Computed values

* CdSc$_{2}$SeTe$_{3}$ (P1): r²SCAN+D3(BJ)-ATM+SOC theoretical bandgap energy 1.68 eV
* CaAg$_{2}$S$_{2}$ (P$\bar{3}$m1): HSE06 theoretical bandgap energy 1.88 eV
* Na$_{3}$Ag$_{2}$AuF$_{6}$ (C2/m): GW (G0W0 from PBEsol) theoretical bandgap energy 3.85 eV
* In$_{2}$SeS (P3m1): r²SCAN+D3(BJ)-ATM theoretical bandgap energy 1.03 eV
* Zr$_{2}$PbGeS$_{6}$Se$_{2}$ (Cm): r²SCAN+rVV10 theoretical bandgap energy 0.68 eV
* RbKCdO$_{2}$ (I4mm): revTPSS theoretical bandgap energy 1.83 eV
* Ta$_{5}$Nb$_{3}$Pt$_{2}$ (Amm2): PBEsol theoretical bandgap energy 0.00 eV
* In$_{5}$N$_{3}$As$_{2}$ (R3m): HISS theoretical bandgap energy 0.00 eV
* Cd$_{3}$ZnSe$_{4}$ (R3m), at 4 GPa: HSEsol theoretical bandgap energy 1.64 eV
* WRh$_{3}$ (Pm$\bar{3}$m): AM05 theoretical bandgap energy 0.00 eV
* ScInO2 (P63/mmc): vdW-DF-cx theoretical bandgap energy 0.42 eV
* Ni$_{2}$Sn (Fd$\bar{3}$m): HSE12s theoretical bandgap energy 0.00 eV
* Ag$_{2}$HgSiTe$_{4}$ (I$\bar{4}$2m): HSE12 theoretical bandgap energy 0.95 eV
* CuAgZnSiSe$_{4}$ (I$\bar{4}$): optB88-vdW theoretical bandgap energy 0.29 eV
* Sc$_{2}$NbAlC (P4/mmm): HSE12s theoretical bandgap energy 0.00 eV
* Ga$_{4}$AlP$_{2}$Sb$_{3}$ (Cm): HSE06 theoretical bandgap energy 1.13 eV
* stannite CuZn2InS4 (I-42m): TM theoretical bandgap energy 0.95 eV
* BaNbBiO6 (P312, No. 149): r²SCAN0+SOC theoretical bandgap energy 4.05 eV
* RbAlBiH (P3m1): r²SCAN+D3(BJ) theoretical bandgap energy 1.04 eV
* CsRb$_{2}$LaI$_{6}$ (R3): DD-PBE0+SOC theoretical bandgap energy 6.03 eV
* K$_{2}$PdH$_{6}$ (Fm$\bar{3}$m): HSE06 theoretical bandgap energy 4.40 eV
* Ta$_{8}$NiSi$_{3}$ (P422): PBEsol theoretical bandgap energy 0.00 eV
* TlCdRhCl$_{6}$ (P312), -1% biaxial strain in the (10-10) plane: HISS+SOC theoretical bandgap energy 3.79 eV
* YTaN2O (Fmm2), on the lattice of LaTaN2O: r2SCAN theoretical bandgap energy 1.65 eV; vs observed: unstrained YTaN2O (alloy, Pnma): band gap = 2.1 eV (diffuse reflectance)
* In$_{3}$Al$_{2}$As$_{5}$ (I$\bar{4}$m2), on the lattice of In3Al2P5: PBEsol theoretical bandgap energy 0.84 eV
* CdZn$_{3}$Te$_{4}$ (Pm): HSEsol+SOC theoretical bandgap energy 1.54 eV
* Bi2Te3-type indium sesquitelluride, +1.2% uniaxial strain along [0001]: LDA theoretical bandgap energy 0.00 eV; vs observed: unstrained In2Te3 (F-43m): band gap = 1.2 eV
* BaSrSnTe$_{3}$ (C2/m): HSE06 theoretical bandgap energy 1.92 eV
* Al$_{3}$B$_{2}$As$_{5}$ (Imm2), +3% biaxial strain in the (100) plane: PBEsol theoretical bandgap energy 0.39 eV
* GeSiC$_{2}$ (P$\bar{6}$m2), +1% uniaxial strain along [11-20], other dimensions held: GFN1-xTB (tight binding) theoretical bandgap energy 2.00 eV
* LaY$_{2}$Al$_{9}$ (R$\bar{3}$m): revTPSS theoretical bandgap energy 0.00 eV
* Pb3CdTeSSe2 (No. 38): HISS+SOC (remark: doubtful: so small a gap may close between the k-points) theoretical bandgap energy 0.04 eV